DFT results

DFT-HSE06 predicts that a two-dimensional structure of CrSiTe3 (+1% biaxial strain in its plane) has a largest single-site spin moment (m_max) of 3.438 μ_B.
PBEsol+U gives Cd3ZnS3Se (R3m) a me* of 0.12 m₀.
DFT (LDA) gives AgBGe (P63/mmc) (on the lattice of AgBSi) a computed bandgap energy of 0.00 eV.
WC predicts that LaFeNi4 (P-6m2) has a DOS within ~0.2 eV of EF of 0.997 states/eV per atom, a spin polarization P close to the Fermi level of -56.96 % and a largest single-site spin moment (m_max) of 2.527 μ_B. In experiments on LaFeNi4 (alloy, P6/mmm), the ordered moment is 2.11 μB (for Fe, 20 K, neutron powder diffraction).
DFT-PBEsol gives anatase-type SnO2 (+2.4% biaxial strain in the (001) plane) a low-frequency dielectric constant of 10.3. In experiments on unstrained SnO2 (cassiterite, P42/mnm), the static permittivity is 14 (natural mineral grains).
DFT-PBEsol predicts that ScGa2AlO6 (R3) (-2.25% biaxial strain in the (0001) plane) has a me* of 0.39 m₀.
HSE06@PBE gives InGa7Se4S4 (Cm) (+2% uniaxial strain along [010]) a computed bandgap energy of 1.64 eV.
DFT-r2SCAN gives NaAgCl2 (P3m1) a mean atomic volume of 21.6 A^3/atom.
DFT-PBE predicts that B2 CsCl has a lattice parameter along the a axis of 4.206 angstrom, a density of 3.757 g cm⁻³, an average nearest-neighbor distance of 3.643 angstrom, a shortest Cl nearest-neighbour distance of 3.643 angstrom and a largest Cl–ligand distance in the first coordination shell of 3.643 angstrom. Measurements on it find a = 4.11 Å (CsCl type) and a density of 3.988 g/cm³ (single crystal, 298 K).
MACE-MPA-0 (machine-learned potential) gives Ga3BIn (Pm-3m) a lowest optical phonon frequency at Γ (imaginary shown as negative) of -34.54 1/cm.
TPSS predicts that Ni2AgCuAl2 (Amm2) (+1.2% biaxial strain in the (001) plane) has a DOS within ~0.2 eV of EF of 0.388 states/eV per atom.
SevenNet-l3i5 (machine-learned potential) gives MnPt2Pd9 (P-3m1) a lowest optical phonon frequency at Γ (imaginary shown as negative) of 71.54 1/cm.
DFT-PBEsol gives Si2CrMo2N5 (R3m) (remark: not the ground state; doubtful) a net spin moment of 0.21 Bohr magnetons per atom.
GFN1-xTB (tight binding) gives AlB5N6 (P3m1) (+1% uniaxial strain along [1-100]) a mean atomic volume of 6.8 A^3/atom.
PET-OMAD-S (machine-learned potential) predicts that Cd5ZnTe6 (P3m1) (+2.25% biaxial strain in the (11-20) plane, other dimensions held) has an E_strain of 9.555 meV per atom and an average in-plane stress (tensile positive) of 1.948 GPa.
optB86b-vdW gives SrZnRuO4 (I4mm) (remark: doubtful: it includes the strain energy of another functional's geometry) a ΔHf of -1.60 eV/atom.
PBE+D3(BJ) gives RbPbBr3 (Pm-3m) (on the lattice of RbCdBr3) a lowest optical phonon frequency at Γ (imaginary shown as negative) of -30.37 1/cm.
DFT-PBEsol gives defect chalcopyrite CdIn2Te4 (I-4) (+0.8% uniaxial strain along [001]) a lowest optical phonon frequency at Γ (imaginary shown as negative) of 45.13 1/cm.
vdW-DF-C09 predicts that MgCr2O4 (Cmc21) (+1% uniaxial strain along [001]) has a computed min. direct gap of 1.413 eV. Measurements on MgCr2O4 (Fd-3m) find a band gap of 2.98 eV (nanostructure).
DFT-PBE predicts that CuCo2Ge2 (Pmma) (+1.6% biaxial strain in the (100) plane, other dimensions held) has a DOS within ~0.2 eV of EF of 0.585 states/eV per atom, a spin polarization P close to the Fermi level of -10.37 %, a largest single-site spin moment (m_max) of 0.430 μ_B, an E_strain of 7.532 meV per atom and an average in-plane stress (tensile positive) of 5.596 GPa.
BLYP gives Zn2ScAl3O8 (R-3m) a me* of 0.38 m₀.
DFT-r2SCAN predicts that Ge9Sn (Imm2) (remark: doubtful) has a DOS within ~0.2 eV of EF of 0.008 states/eV per atom.
GFN1-xTB (tight binding) gives NaMo6Se8 (R-3) (+2.4% biaxial strain in the (0001) plane) a DOS within ~0.4 eV of EF of 1.014 states/eV per atom, an E_strain of 8.040 meV per atom and an average in-plane stress (tensile positive) of 2.156 GPa.
PET-MAD-S 1.6 (machine-learned potential) gives Ta3VO10 (Pm) (-1.5% biaxial strain in the (001) plane) an E_strain of 5.284 meV per atom and an average in-plane stress (tensile positive) of -4.631 GPa.